compound & symmetry & theory & theoretical direct gap E$_{g}$,dir [eV] & observed \\
\hline
SOCl$_{2}$ (thionyl dichloride) & #11 & HSE03 & 4.569 & - \\
CdS$_{4}$Zn$_{3}$ & #156 & r2SCAN+D3(BJ) & 2.123 & Cd0.25Zn0.75S (alloy, P63mc): band gap = 3.2 eV (film, optical absorption) \\